First-principles data

Calculations on beta-AlLi (under biaxial strain of +1.5% in the (001) plane) with PBE yield a volume per atom of 16.3 Å³/atom. With PBE, we obtain for rhombohedral KNbO₃ [R3m, #160] a volume per atom of 13.4 Å³/atom. Measurements on KNbO3 (P4mm) find a volume of 12.98 Å³/atom (diffraction). Calculations on CrTaTe₄ [Cmmm, #65] with PBEsol yield an electronic density of states near the Fermi level (within about 0.2 eV) of 0.591 states/eV per atom, a near-E_F spin polarization of 23.19 % and a max. atomic spin moment m_s of 2.588 μB. With PBE, we obtain for Na₂NbO₆Ta [R3̄, #148] a lowest ω_opt(Γ) (< 0 if imaginary) of -128.7 cm-1. With PET-MAD-S 1.6 (machine-learned potential), we obtain for HfMoN2 [P-6m2] (remark: without LO-TO splitting) an ω_max(Γ) of 655 cm-1. Calculations on BrCd₂ClMg₂P₂ [C2, #5] (+1% uniaxial strain parallel to [010]) with HSE06@PBE yield a theoretical energy band gap of 2.41 eV. Calculations on KCa4AsO3 [P-6m2] (-2% biaxial strain in the (10-10) plane) with MACE-MPA-0 (machine-learned potential) yield a volume per atom of 23.7 Å³/atom. With PBE, we obtain for LiO₃Ta [C2/c, #15] (under biaxial strain of -3% in the (100) plane) a lattice parameter a of 5.727 angstrom, a unit-cell edge length b of 8.606 angstrom, a cell parameter along the c axis of 9.683 angstrom, a D_calc of 6.578 g/cm³, an average nearest-neighbor distance of 1.954 angstrom and a minimum distance from Li to its nearest neighbors of 1.947 angstrom. Experiment gives unstrained LiO3Ta (R3c) a density of 7.5 g/cm³ (single crystal). With PBEsol, we obtain for Al₂CoIr [P4/mmm, #123] (+2% uniaxial strain parallel to [110]) an average Poisson strain of -0.448 %. With rev-vdW-DF2, we obtain for B2 RuTa (remark: doubtful: it includes the strain energy of another functional's geometry) an energy difference ΔE with respect to the P4/mmm phase of 32.52 meV per atom. With rev-vdW-DF2, we obtain for Ge₂Sb₂Se₆Sn [R3m, #160] a volume per atom of 26.0 Å³/atom. With PBE, we obtain for Mo2HfTiO8 [Immm] (on the lattice of Zr2HfTiO8) a net magnetic moment μ of 0.33 μB per atom. With PBEsol, we obtain for vacancy-ordered double perovskite Cl₆Cs₂Sn a theoretical direct gap E_g,dir of 2.615 eV. Experiment gives it an optical gap of 4.53 eV (powder, diffuse reflectance). With PBE, we obtain for rutile GeO₂ a volume per atom of 9.8 Å³/atom. In experiments on GeO2 (P42/mnm), the volume is 9.21 Å³/atom (diffraction). Calculations on B₂GaInN₆Sc₂ [C2, #5] with PBEsol yield a harmonic mean of the directional hole effective masses of 1.893 m_e. Calculations on Cd₂SeTe [P3m1, #156] with PBE0 yield a theoretical direct gap E_g,dir of 1.484 eV.